Within DFT-HSE06, the Co<sub>8</sub>Al (110) surface (I4/mmm) (thickness t = 10.5 Å) is found to have a near-Fermi-level density of states (DOS, window half-width ≈ 0.2 eV) of 0.228 states/eV per atom, a spin polarization ratio near the Fermi energy of 0.61 % and a largest single-site spin moment (m<sub>max</sub>) of 2.039 μ_B.
A neutral gold vacancy defect (14-fold site) in Au<sub>3</sub>AgZn<sub>4</sub> (R-3m) (32-atom supercell) was studied in DFT-r2SCAN, where its mean radial shift ⟨Δr⟩ of the defect's first neighbours (negative if inward) equals -0.068 Å and its largest displacement of a host atom equals 0.321 Å.
Within DFT-r2SCAN, I substituting for Se (site 2 of 3) in Cd5Zn2Se3Te4 (R3m) (1 in 9) is found to have a unit cell dimension a of 4.461 Å, a c of 76.07 Å, a doped-site bond distance d<sub>avg</sub>, averaged over the 4 nearest neighbours of 3.002 Å and a volume change per atom of 2.342 %.
Within DFT-HSE06, the (11-20) surface of La2IrAg (R-3m) (12.6 Å film) is found to have a near-Fermi-level density of states (DOS, window half-width ≈ 0.2 eV) of 0.470 states/eV per atom.
A neutral C vacancy in KAg3CdC6N6 (P312) (34-atom cell, from the pure elements) was studied in DFT-HSE06, where its formation enthalpy equals 3.4 eV.
Within rev-vdW-DF2, the MgAuZn<sub>2</sub> (100) surface (I-4m2) (thickness t = 8.1 Å) (remark: doubtful: it includes the strain energy of another functional's geometry) is found to have a γ<sub>surf</sub> of 1.0 J m⁻².
Within DFT-r2SCAN, a germanium substitutional on gallium (site 1 of 2) in CaGa<sub>4</sub>O<sub>7</sub> (C2/c) (on 1 of 8 sublattice sites) is found to have a unit cell dimension a of 13.14 Å, a cell length b of 9.159 Å, a c of 5.647 Å, a doped-site bond distance d<sub>avg</sub>, averaged over the 4 nearest neighbours of 1.798 Å and a volume change per atom of 1.433 %.
Within HISS, TiMoWO9 (P4mm) is found to have a near-Fermi-level density of states (DOS, window half-width ≈ 0.4 eV) of 0.142 states/eV per atom, a spin polarization ratio near the Fermi energy of -96.28 % and a largest single-site spin moment (m<sub>max</sub>) of 0.697 μ_B.
A calcium substitutional on hafnium in 1T-HfTe<sub>2</sub> (on 1 of 9 sublattice sites) was studied in PET-OMat-S (machine-learned potential) (remark: doubtful: it includes the strain energy of another functional's geometry), where its substitution energy E<sub>sub</sub> equals 0.1 eV.
A neutral tin vacancy defect (site 2 of 2) in Pb<sub>3</sub>CdSn<sub>2</sub>Te<sub>6</sub> (Pm) (24-atom supercell) was studied in DFT-HSE06, where its near-Fermi-level density of states (DOS, window half-width ≈ 0.4 eV) equals 0.169 states/eV per atom.
the SrNiCu<sub>2</sub> (11-20) surface (R3m) (thickness t = 10.3 Å) was studied in DFT-HSE06, where its theoretical band gap equals 0.0 eV.
In the lab, undoped InS (orthorhombic, Pnnm) shows a band gap of 1.9 eV. Within DFT-HSE06, Si substituting for S in InS (Pnnm) (1 in 16) is found to have a theoretical width of the largest electronic gap close to E<sub>F</sub> of 2.022 eV and a theoretical energy gap between occupied and unoccupied states of 2.022 eV.
Hf<sub>2</sub>TiRu<sub>6</sub>Fe<sub>3</sub>C<sub>3</sub> (C2/m) was studied in DFT-r2SCAN, where its formation enthalpy equals -0.2 eV atom⁻¹.
The (110) surface of PtHg (P4/mmm) (16.8 Å film) was studied in DFT-HSE06, where its theoretical band gap equals 0.0 eV.
When CdSnAs2 (I-42d) is measured, the band gap is 0.26 eV. Within r2SCANh, chalcopyrite CdSnAs<sub>2</sub> (I-42d) (remark: doubtful) is found to have a theoretical width of the largest electronic gap close to E<sub>F</sub> of 0.320 eV and a theoretical energy gap between occupied and unoccupied states of 0.320 eV.
A zirconium substitutional on titanium (site 3 of 3) in HfNbTi<sub>3</sub>C<sub>5</sub> (R3m) (on 1 of 12 sublattice sites) was studied in DFT-HSE06, where its substitution energy E<sub>sub</sub> equals 0.4 eV.